Calculated properties

According to LDA, a 2D sheet of OSn (+1% uniaxial strain along the shortest lattice vector) has a calculated smallest direct gap of 3.139 eV.
According to HSE06, Pb2ZrTiO6 (P4/mmm) (at 5 GPa) has a calculated smallest direct gap of 3.324 eV.
At the HSE06 level, Cl2Sr (Pnnm) shows a calculated smallest direct gap of 6.759 eV. As measured, Cl2Sr (Fm-3m) has a band gap of 7.5 eV.
At the HSE06@PBE level, MgCdW2O8 (P2) (+1.2% uniaxial strain along [001]) shows a calculated smallest direct gap of 4.931 eV.
At the r²SCAN level, Ga2InP3 (I-4m2) (in the InGa2As3 lattice) shows a calculated smallest direct gap of 0.903 eV.
At the r2SCANh level, ferroelectric orthorhombic HfO2 shows a calculated smallest direct gap of 6.001 eV. When HfO2 (monoclinic, P21/c) is measured, the smallest direct gap is 5.61 eV (powder, 300 K, diffuse reflectance).
At the HSE06@PBE level, laffittite (AgAsHgS3) (ε_biax = +1.6% in the (010) plane) shows a calculated smallest direct gap of 2.383 eV. When unstrained AgAsHgS3 (Cc) is measured, the optical gap is 1.9 eV (at an unstated temperature).
At the B3LYP level, InSc5N6 (P-6m2) shows a calculated smallest direct gap of 2.809 eV.